Computed values

Q: What does r2SCAN+rVV10 give for monoclinic PbGeS3 in P2_1, No. 4 (remark: without LO-TO splitting)?
A: The highest optical phonon frequency at Γ is 418 1/cm.

Q: What does r2SCAN+rVV10 give for orthorhombic AuRb2P in Cmcm, No. 63 (remark: without LO-TO splitting)?
A: The highest optical phonon frequency at Γ is 313 1/cm.

Q: What does r2SCAN+rVV10 give for monoclinic TaO2I in Cm, No. 8 (remark: without LO-TO splitting)?
A: The highest optical phonon frequency at Γ is 738 1/cm.

Q: What does r2SCAN give for trigonal BaSb2O6 (barium antimonate) in P-31m, No. 162 (remark: without LO-TO splitting)?
A: The highest optical phonon frequency at Γ is 661 1/cm.

Task: estimate the r2SCAN+rVV10 result for monoclinic LiKP2O6 in P2_1/c, No. 14 (remark: without LO-TO splitting).
Answer: highest optical phonon frequency at Γ 1306 1/cm

Q: What does r2SCAN give for orthorhombic TaO5As in Pnma, No. 62 (remark: without LO-TO splitting)?
A: The highest optical phonon frequency at Γ is 1026 1/cm.

Task: estimate the r2SCAN result for monoclinic SnLiRbO2 in C2/m, No. 12 (remark: without LO-TO splitting).
Answer: highest optical phonon frequency at Γ 622 1/cm

As measured, SiP (Cmc21) has a highest zone-centre phonon of 554 cm⁻¹ (polarised Raman).
Q: What does r2SCAN+rVV10 give for orthorhombic SiP in Cmc21 (remark: without LO-TO splitting)?
A: The highest optical phonon frequency at Γ is 553 1/cm.

Q: What does r2SCAN+rVV10 give for monoclinic Tl2Se3 (thallium(III) selenide) in C2/c, No. 15 (remark: without LO-TO splitting)?
A: The highest optical phonon frequency at Γ is 245 1/cm.

Task: estimate the HSE06 result for Ba(N3)2 in C2/m (remark: without LO-TO splitting).
Answer: highest optical phonon frequency at Γ 2215 1/cm

Q: What does r2SCAN+rVV10 give for cubic InTlBr2 in Fm-3m, No. 225 (remark: without LO-TO splitting)?
A: The highest optical phonon frequency at Γ is 95 1/cm.

Task: estimate the r2SCAN result for orthorhombic HfNaF5 in Pnma, No. 62 (remark: without LO-TO splitting).
Answer: highest optical phonon frequency at Γ 611 1/cm

Task: estimate the r2SCAN result for trigonal Cu2YLuS4 in P3m1, No. 156 (remark: without LO-TO splitting).
Answer: highest optical phonon frequency at Γ 363 1/cm

Task: estimate the r2SCAN+rVV10 result for cubic MgLiAs in F-43m, No. 216 (remark: without LO-TO splitting).
Answer: highest optical phonon frequency at Γ 331 1/cm

Task: estimate the r2SCAN+rVV10 result for orthorhombic Pb2TlSbTe4 in Cmmm, No. 65 (remark: without LO-TO splitting).
Answer: highest optical phonon frequency at Γ 119 1/cm

Q: What does r2SCAN give for orthorhombic ScNa3Ge2O7 in Pnma, No. 62 (remark: without LO-TO splitting)?
A: The highest optical phonon frequency at Γ is 872 1/cm.

Task: estimate the r2SCAN+rVV10 result for orthorhombic HgTlLi3Te3 in Pmm2, No. 25 (remark: without LO-TO splitting).
Answer: highest optical phonon frequency at Γ 347 1/cm

Task: estimate the r2SCAN result for monoclinic Mg(SCN)2 (magnesium thiocyanate) in P2_1/c, No. 14 (remark: without LO-TO splitting).
Answer: highest optical phonon frequency at Γ 2123 1/cm

Task: estimate the r2SCAN result for RbLaTa2O7 in P4/mmm (remark: without LO-TO splitting).
Answer: highest optical phonon frequency at Γ 930 1/cm

Task: estimate the HSE06 result for Bi(CO3)F in Pnma (remark: without LO-TO splitting).
Answer: highest optical phonon frequency at Γ 1548 1/cm

Task: estimate the r2SCAN result for tetragonal BeNa3F5 in P4/nmm, No. 129 (remark: without LO-TO splitting).
Answer: highest optical phonon frequency at Γ 851 1/cm

Q: What does r2SCAN+D4 give for rhombohedral LiICl2 in R-3m, No. 166 (remark: without LO-TO splitting)?
A: The highest optical phonon frequency at Γ is 285 1/cm.

Q: What does r2SCAN give for AlWO4 in C2/m (remark: without LO-TO splitting)?
A: The highest optical phonon frequency at Γ is 895 1/cm.

Task: estimate the HSE06 result for rhombohedral Ba2MgB2O6 in R-3m, No. 166 (remark: without LO-TO splitting).
Answer: highest optical phonon frequency at Γ 1251 1/cm

Task: estimate the r2SCAN+D4 result for orthorhombic Hf2GeN2I4 in Amm2, No. 38 (remark: without LO-TO splitting).
Answer: highest optical phonon frequency at Γ 656 1/cm

Task: estimate the r2SCAN result for monoclinic KScS2O8 in C2/m, No. 12 (remark: without LO-TO splitting).
Answer: highest optical phonon frequency at Γ 1290 1/cm

Q: What does r2SCAN give for cubic YPtSb (yttrium platinum antimonide) in F-43m, No. 216 (remark: without LO-TO splitting)?
A: The highest optical phonon frequency at Γ is 184 1/cm.

Q: What does r2SCAN+rVV10 give for Na2Se2 in P63/mmc (remark: without LO-TO splitting)?
A: The highest optical phonon frequency at Γ is 252 1/cm.

Task: estimate the r2SCAN result for KLuO2 in R-3m (remark: without LO-TO splitting).
Answer: highest optical phonon frequency at Γ 503 1/cm

Q: What does r2SCAN+rVV10 give for monoclinic Pb2NaBr5 in C2/c, No. 15 (remark: without LO-TO splitting)?
A: The highest optical phonon frequency at Γ is 201 1/cm.

Task: estimate the r2SCAN+rVV10 result for rhombohedral Th2GeN2Te2 in R-3m, No. 166 (remark: without LO-TO splitting).
Answer: highest optical phonon frequency at Γ 500 1/cm

Q: What does r2SCAN+rVV10 give for orthorhombic PtNa2S2 in Immm, No. 71 (remark: without LO-TO splitting)?
A: The highest optical phonon frequency at Γ is 361 1/cm.